[HSE06 hybrid DFT] BaPt(PO₄)₂ [C2/m, monoclinic]: calculated band gap = 3.47 eV
[GW (G₀W₀@r2SCAN)] In₂GeTe [I4̄2d, tetragonal], start: r²SCAN: calculated band gap = 0.44 eV
[HSE06 hybrid DFT] osmium disilicide (OsSi₂) [Cmce, orthorhombic]: calculated band gap = 1.48 eV [experiment: band gap = 1.4 eV (orthorhombic)]
[HSE06 hybrid DFT] lutetium scandate (LuScO₃) [Ibca, orthorhombic]: calculated band gap = 5.70 eV
[HSE06 hybrid DFT] scheelite strontium tungstate: calculated band gap = 6.06 eV
[HSE06 hybrid DFT] δ-LiV2O5 [Cmcm]: calculated band gap = 1.24 eV
[r2SCAN meta-GGA] Sc₄Fe₄Ge₇ [I4/mmm, tetragonal]: calculated band gap = 0.00 eV
[r2SCAN meta-GGA] Co₁₂Si₁₈C [P31m, trigonal], spin polarisation off: calculated band gap = 0.00 eV
[r2SCAN+rVV10] Y₆Bi₅Te [C2/m, monoclinic]: calculated band gap = 0.00 eV
[G0W0 with spin-orbit coupling] CaZrGeO₅ [P1̄, triclinic]: calculated band gap = 6.39 eV
[HSE06 hybrid DFT] Sn₂Te₃ [R3̄m, rhombohedral]: calculated band gap = 0.00 eV
[HSE06 hybrid DFT] Sr₂CuF₆ [Cmce, orthorhombic]: calculated band gap = 5.56 eV
[r2SCAN+D4] zirconium phosphite (Zr(HPO₃)₂) [P3̄m1, trigonal]: calculated band gap = 4.89 eV
[r2SCAN meta-GGA] TaNbV [Fmm2, orthorhombic]: calculated band gap = 0.00 eV
[r2SCAN+rVV10] Pr₃GaO₆ [Cmc2₁, orthorhombic] (remark: 4f levels left out): calculated band gap = 4.23 eV
[r2SCAN meta-GGA] L10 platinum manganese: calculated band gap = 0.00 eV [experiment: band gap = 0 eV (metallic, no gap)]